DFT results

orthorhombic C₆H₁₅Cl₃CuN₂O (Pna2₁) / HSE06+D3(BJ) / magnetic moment: 0.04 μB/atom
trigonal MoS₆SnV (P3m1), 4 GPa / hybrid DFT (HSE06) / magnetic moment: 0.12 μB/atom
cubic MnPtSn (F4̄3m), at the lattice parameters of UPtSn / HSE03 / magnetic moment: 1.54 μB/atom [lab value: unstrained MnPtSn (C1b, F-43m): saturation moment per atom 1.14 μB]
RuNiAg5Al (Pmm2) / DFT (r2SCAN) / magnetic moment: 0.21 μB/atom
trigonal BaK₂MnO₈V₂ (P3̄m1), -1% (112̄0) biaxial strain / HSE12 / magnetic moment: 0.36 μB/atom
C4H12Br4FeAs (F-43m) / r²SCAN+rVV10 / magnetic moment: 0.23 μB/atom
rhombohedral In₃O₆V (R3), AFM, alternating (0001) planes / hybrid DFT (HSE06) / magnetic moment: 0.00 μB/atom
rhombohedral Co₄Ga₂NiRu (R3̄m) / OFR2 / magnetic moment: 0.95 μB/atom
tetragonal Co₆MgScTi₄ (I4/mmm), 15 GPa / optB88-vdW / magnetic moment: 0.00 μB/atom
FePdS2 (P-6m2), -3% uniaxial strain along [0001], other dimensions held / OFR2 / magnetic moment: 0.20 μB/atom
Ni2AuZn (P4/mmm), at 5 GPa / MVS / magnetic moment: 0.18 μB/atom
orthorhombic Fe₁₁Si (Cmmm), 3 GPa / DFT-PBEsol / magnetic moment: 1.89 μB/atom
cubic CoGeMn₂ (F4̄3m), 8 GPa / DFT (LDA) / magnetic moment: 0.75 μB/atom [lab value: CoGeMn2 (F-43m) at ambient pressure: saturation moment per atom 0.7475 μB (polycrystal, 5 K, SQUID)]
wolframite-type NiMoO4 (P2/c), -3% biaxial strain in the (001) plane, other dimensions held / DFT (r2SCAN) / magnetic moment: 0.33 μB/atom
orthorhombic CsF₅KMoO (Imm2) / DFT-PBEsol / magnetic moment: 0.11 μB/atom
tetragonal FeNb₄Ta₃ (P4/mmm), AFM, alternating (001) planes / DFT-PBEsol / magnetic moment: 0.00 μB/atom